According to GGA-PBEsol, the (11-20) surface of LaAuO (R-3m) (6.1 Å film) has a calculated band gap of 0.92 eV.
According to GGA-PBEsol, the Co₄Ga₃Ge(110) surface (P4/mmm) (6.0 Å thick film) has a calculated band gap of 0.00 eV.
At the HSE level, MgZrZnSn (P-1) shows a calculated band gap of 0.00 eV.
At the HSEsol level, a (001)-oriented film of PtCu₄ (approx. thickness 7 Å, Ag instead of the outermost Cu) shows a calculated band gap of 0.00 eV.
At the HSE level, the (101) surface of Zr4IrPt (P4/mcc) (6.3 Å film) shows a calculated band gap of 0.00 eV.
According to GGA-PBEsol, the (11-20) surface of Sc4InBiN2 (P-6m2) (4.9 Å film) has a calculated band gap of 0.00 eV.
According to vdW-DF-C09, the Mg₃TiRh₄(11-20) surface (R-3m) (10.9 Å thick film) has a calculated band gap of 0.00 eV.
At the r²SCAN level, Zr₂ScFe₂Cu (I4mm) shows a calculated band gap of 0.00 eV.
According to HSE, the (110) surface of Ca2Ni3O8 (C2/m) (5.0 Å film) has a calculated band gap of 1.96 eV.
According to HSE, the Fr₄OCl₂(100) surface (I4/mmm) (5.8 Å thick film) has a calculated band gap of 1.81 eV.
At the GGA-PBEsol level, the Sr₂YSbO₆(11-20) surface (R-3) (5.9 Å thick film) shows a calculated band gap of 2.40 eV.
According to vdW-DF3-opt1, CsTlF2 (C2/m) has a calculated band gap of 3.67 eV.
At the HSE level, the Zr₃Ti₂Ag(101) surface (P4/mmm) (11.9 Å thick film) shows a calculated band gap of 0.00 eV.
According to HSE03, Nb₁₀PtAu (P-1) has a calculated band gap of 0.00 eV.
At the HLE16 level, MgZnSSe (P6₃mc) shows a calculated band gap of 3.28 eV.
According to HSE06+D3(BJ), a sheet of MgSn7O8 (Amm2) (1 layer) has a calculated band gap of 3.54 eV.
According to WC, the (100) surface of Pd4Au3Al (I4/mmm) (4.1 Å film) has a calculated band gap of 0.00 eV.
According to HSE, the Cd₄MnS₄Se(100) surface (I-4) (4.6 Å thick film) has a calculated band gap of 2.13 eV.
At the r²SCAN+D3(BJ) level, a two-dimensional crystal of titanium ditelluride (R-3m) (layer number N = 1) shows a calculated band gap of 0.00 eV. When bulk TiTe2 (P-3m1) is measured, the band gap is 0 eV (metallic, no gap).
At the GGA-PBEsol level, CaCdV₂O₇ (C2) shows a calculated band gap of 2.88 eV.
According to HSE, Zr₃PdNiCuAl₃ (P-6) has a calculated band gap of 0.00 eV.
According to r²SCAN+SOC, BaSrPt (F-43m) has a calculated band gap of 0.00 eV.
According to GGA-PBEsol, the (110) surface of NbV4Fe5 (P4/mmm) (4.0 Å film) (remark: doubtful) has a calculated band gap of 0.00 eV.
At the HSE level, the Au₈ZnAl₂(001) surface (P-1) (13.2 Å thick film) shows a calculated band gap of 0.00 eV.